LaLuAl₂O₆ (I-42m); GGA-PBEsol; hole mass (harmonic mean over directions): 1.081 m_e
Cu3Al (P63/mmc); SevenNet-0 (machine-learned potential); volume: 12.4 Å³ per atom
AlBN2 (P3m1), +3% biaxial strain in the (0001) plane; GGA-PBEsol; mean electron effective mass: 0.88 electron masses
rock-salt TaC (Fm-3m); DFT-LDA; elastic constant C44: 188.4 GPa; Poisson's ratio (Hill average): 0.228; longitudinal speed of sound in a polycrystal: 6.752 km/s; transverse speed of sound in a polycrystal: 4.007 km/s; elastic Debye temperature: 598.4 K [expt.: C44 = 153 GPa (B1, single crystal, ultrasonics), Poisson's ratio = 0.24 (experiment of Brown et al. 1966), Debye temperature = 489 K (calorimetric, computed per mole of metal atoms only, low-temperature specific heat)]
BaCaRu2O6 (I-42m); GGA-PBEsol; density of states within about 0.2 eV of the Fermi level: 0.506 states/eV per atom; spin polarisation near the Fermi level: -30.01 %; largest spin moment on one atom: 1.231 μB
Cu₂SiO₄ (I4₁/amd); MACE-MPA-0 (machine-learned potential) (remark: doubtful: it relaxed to a cell whose proportions differ from the given one's by over 8%); lowest optical phonon at the zone centre (negative if imaginary): 101.0 cm⁻¹
La12Co6In (Im-3); GGA-PBE; lattice constant a: 10.17 Å
Sc₈InGaAl₂N₁₂ (P-1), -1.5% biaxial strain in the (001) plane; DFT-LDA; calculated band gap: 0.69 eV
Li₅TiNAs₂ (P4/mmm); TPSS; density of states within about 0.2 eV of the Fermi level: 0.143 states/eV per atom
NaCd3 (Pm-3m); GGA-PBEsol; bulk modulus: 39 GPa
GeBiSbTe₄ (R3m), +0.8% uniaxial strain along [1-100]; DFT-LDA; volume: 29.7 Å³ per atom
wurtzite GaN (P6₃mc), +2% biaxial strain in the (0001) plane; AM05; volume: 11.9 Å³ per atom [expt.: unstrained GaN (P63mc): volume = 11.52 Å³/atom (diffraction)]
β-Li₃PO₄, +1.5% biaxial strain in the (100) plane, other dimensions held; HSE06@PBE; calculated band gap: 7.50 eV [expt.: unstrained Li3PO4 (Pnma): optical gap = 8.37 eV (single crystal, 78 K, optical absorption edge at K = 100 cm-1)]
Mo₂FeB₂ (P4/mbm), +2% uniaxial strain along [100]; GGA-PBEsol; net magnetic moment: 0.35 μB per atom
HfSiTe (P4/nmm); DFT-LDA (remark: doubtful); density of states at the Fermi level: 0.109 states/eV per atom
NbAu (P4/mmm); MACE-MPA-0 (machine-learned potential); lowest optical phonon at the zone centre (negative if imaginary): 94.35 cm⁻¹
Ba₂HfRuO₆ (P4/mmm), +1.6% biaxial strain in the (001) plane, other dimensions held; r²SCAN (remark: not the ground state; doubtful); energy relative to the unstrained cell: 7.535 meV/atom
PtNi₃Si₄ (Pm), +3% uniaxial strain along [010], other dimensions held; GGA-PBE; mean distance to the nearest neighbour: 2.337 Å; shortest distance from Pt to its first shell of neighbours: 2.397 Å; longest distance from Pt to its first shell of neighbours: 2.838 Å
VSe (Cmcm), +3% biaxial strain in the (001) plane; PBE+U; net magnetic moment: 0.00 μB per atom
TaSiCSn (P3m1); GGA-PBE; volume: 16.3 Å³ per atom
WMoTe₄, nanosheet; optB88-vdW; ionization potential: 4.94 eV
TaNbP₂ (Imm2); PET-OMAD-S (machine-learned potential); volume: 15.5 Å³ per atom
Ge₃Si₅ (Amm2), +2% biaxial strain in the (100) plane, other dimensions held; GFN1-xTB (tight binding); lowest optical phonon at the zone centre (negative if imaginary): 70.73 cm⁻¹
Mo₄AlSe₈ (F-43m), started as F-43m; SCAN; largest spin moment on one atom: 0.238 μB